First-principles data

Nb2Zr3Ge3 (P6_3/mcm) by r²SCAN => computed band gap 0.00 eV
Al5Ba3 (P6_3/mmc) by r²SCAN => magnetic moment 0.00 μB/atom
orthorhombic strontium plumbate (Pnma) by r2SCAN+rVV10 => formation energy -2.00 eV/atom [expt.: formation enthalpy = -949.4 kJ/mol (powder, 298.15 K, isoperibol solution calorimetry in 6M HCl)]
Sn16In31TaS16 (P1) by HSE06 => computed band gap 0.26 eV
CsAlO2 (Fd-3m), (111) surface by r2SCAN+rVV10 (remark: from the mean of two faces 1.7 eV apart; about 0.7 eV less on a face of like energy) => semilocal electron affinity -0.75 eV, semilocal ionisation energy 4.63 eV
V6Ta7 (R-3m) by r²SCAN => volume 16.0 Å³/atom
Ti2HfO6 (Pbcn), (210) surface by r2SCAN+rVV10 => surface energy 1.56 J/m2
Cu2HfGa (Fm-3m) by r²SCAN => root-mean-square Fermi velocity 8.63 10⁵ m/s, plasma frequency along a 5.98 eV, plasma frequency along b 5.98 eV, plasma frequency along c 5.98 eV
GaTi4N2 (Cmcm), dilute Zr solute by r²SCAN => heat of solution of Zr -0.96 eV, heat of solution of Zr at saturation -0.28 eV, change of volume by one atom of Zr 5.5 Å³
PdNiGe2 (P2_1/m) by r²SCAN => volume 14.7 Å³/atom
SnBeCu2Te4 (Pc) by HSE06 => computed least direct gap 0.98 eV, computed band gap with spin-orbit coupling 0.48 eV
YSb3S6 (P2_1/m) by r2SCAN+rVV10 => volume 24.4 Å³/atom
SnAl18In17P36 (Pm) by r2SCANh => computed band gap 0.00 eV
bismuth oxyselenide (Bi2O2Se) (I4/mmm), (001) surface by band alignment in G0W0 (on r2SCAN's bands) (remark: about 0.8 eV less on a face of like energy) => limiting barrier from CdTe by G0W0 -0.50 eV
spinel CdAl2O4 (Fd-3m) by HSE06 with spin-orbit coupling where it matters, at 300 K => density-of-states mass of the electrons in HSE06 0.34 mₑ
Pt2Mo-type Ni2V (Immm) by r2SCAN+rVV10 => shear modulus 98 GPa, Young's modulus 260 GPa
half-Heusler SnPtMn (F-43m) by r²SCAN => volume 19.9 Å³/atom [expt.: volume = 20.47 Å³/atom (diffraction)]
AuPN2 (I-42d) by r²SCAN => density 9.49 g/cm³, energy above competing phases 436 meV/atom, cohesive energy 3.94 eV/atom
In2MgCu2S5 (C222_1), (401) surface by r2SCAN+rVV10 => surface energy 0.72 J/m2
SbTe2F6 (P-1) by G0W0 with spin-orbit coupling => computed band gap 3.28 eV
TaMg2N3 (Cmc2_1) by r2SCANh => magnetic moment 0.00 μB/atom
In3Sr7N2 (Cmmm) by r²SCAN => largest atomic moment 0.22 μB, magnetisation 0.00 T, size of the spin polarisation at Fermi level 0.00 %, lead of parallel spins over the best other order -19 meV per magnetic atom
In3CuMg4 (P4/mmm) by r²SCAN => volume 20.8 Å³/atom
gamma′-NiFe3N by r2SCAN+rVV10 => density 7.53 g/cm³, energy above competing phases 53 meV/atom, cohesive energy 4.97 eV/atom, states at Fermi level 0.72 per eV per atom
AlCuZr4 (I422) by r²SCAN => shear modulus 31 GPa, Young's modulus 84 GPa
GaInS3 (P6_1) by r²SCAN => formation energy -0.80 eV/atom
Bi12Ru4Ca (Im-3) by r²SCAN => computed band gap 0.00 eV
WMn3O6 (R3) by HSE06 => computed least direct gap 2.94 eV, computed band gap with spin-orbit coupling 2.74 eV
Ca2ZrTiGe2O10 (P-1), start: r²SCAN by G0W0 from r2SCAN => least direct gap by G0W0 from r2SCAN 5.73 eV, excess of the least direct gap over the band gap by G0W0 from r2SCAN 0.09 eV
V4CrFe3O16 (C2), (010) surface by r2SCAN+U => surface energy 0.65 J/m2
Ba7VO16 (Cm), (010) surface by r²SCAN => ionization potential 4.46 eV
GaCu3S4 (I-42m), V_Cu^{0} center, under copper-rich conditions by r²SCAN => formation energy 1.87 eV